We ran PBEsol on the (110) surface of MnRuCoSn (space group F-43m) (8.6 Å film) and found that its γ_surf is 1.9 J m⁻².
We ran optB88-vdW on the (10-10) FeCo8Ni3 surface (space group P-31m) (slab thickness = 3.7 Å) and found that its net spin moment is 1.6 Bohr magnetons per atom.
When a tin-on-indium substitution in Ag3In (space group P63/mmc) (on 1 of 6 sublattice sites) is calculated with v2-sregTM, the DOS within ~0.4 eV of EF is 0.314 states/eV per atom.
We ran PBEsol on a neutral Cs vacancy in CsCu3S2 (space group P-3m1) (36-atom cell, from the pure elements) and found that its ΔEf is 3.2 eV.
We ran PBEsol+DMFT on the (001) surface of Cr3Mn4 (space group I4/mmm) (9.7 Å film) and found that its max. long-lived d moment (PM state) is 0.729 μB, its largest instantaneous d-shell magnetic moment is 2.254 μB and its effective mass enhancement is 1.665.
We ran rVV10 on SnGeSTe (space group Pm) and found that its bulk modulus is 27 GPa.
We ran HSEsol+SOC on the (11-20) CdHg2Zn2S5 surface (space group R3m) (slab thickness = 8.0 Å) (remark: doubtful: it includes the strain energy of another functional's geometry) and found that its γ_surf is 0.3 J m⁻².
We ran PET-OMAD-S (machine-learned potential) on IrRh8 (space group I4/mmm) and found that its frequency of the lowest Γ-point optical mode (negative values denote imaginary frequencies) is 140.3 1/cm.
We ran BLYP on MgPt4Ni2Pd2 (space group Imm2) and found that its net spin moment is 0.1 Bohr magnetons per atom.
When a neutral phosphorus-on-chromium antisite defect in CrPO5 (space group Cc) (28-atom supercell, elemental reference states) is calculated with r2SCAN (remark: doubtful), the ΔEf is 1.1 eV.
We ran PBEsol on Mg6ZnHgSe6Te2 (space group Cm) and found that its hole effective mass mh* harmonically averaged over directions is 0.316 m_e and its Mg3ZnSe3Te–Mg3HgSe3Te mixing energy (Pm endmembers as reference) is 0.283 meV atom⁻¹.
We ran LDA on hexagonal LiO (space group P63/mmc) and found that its calculated largest gap near EF is 2.328 eV and its calculated ε(lowest unoccupied) − ε(highest occupied) is 2.328 eV. Measurements on LiO (P63/mmc) find an optical gap of 3.0 eV (powder, 295 K, UV/Vis diffuse reflectance).